Calculated properties

With r2SCAN, we obtain for Ga2O3 (P63mc) an atomic volume of 10.2 Å³/atom. Experiment gives Ga2O3 (C2/m) a volume of 10.44 Å³/atom (273 K, diffraction).

Calculations on Ta₂PdO₇ (Pnma) with r2SCAN+rVV10 yield a calculated minimum vertical gap between the valence and conduction bands of 1.10 eV.

With r2SCAN, we obtain for TiBN2 (P21) a net magnetic moment μ of 0.00 μB per atom.

Calculations on MnFe2CoB4 (Pm) with r2SCAN yield a modulus of rigidity (G) of 156 GPa and a modulus of elasticity in tension of 377 GPa.

With a learned potential, on a structure that the potential relaxed and DFT didn't, we obtain for Li2Ca2S3 (Cmmm) a MLIP-relaxed volume (no DFT relaxation) of 24.08 Å³/atom, a ΔEf with both energy and relaxation from an ML potential instead of DFT of -1.852 eV/atom and an energy relative to competing phases from a machine-learning potential, on a geometry optimized with the potential but not with DFT of 228 meV per atom.

Calculations on TiZr₂N₄ (P4₁22) with r2SCAN yield an atomic volume of 12.6 Å³/atom.

Calculations on the InCoRh₂ (110) surface (Fm-3m) with r2SCAN yield a surface energy per unit area of 1.57 J m-2.

Calculations on the chalcopyrite lithium indium telluride (100) surface with r2SCAN (remark: perhaps lowered by a distortion) yield a surface energy per unit area of 0.44 J m-2.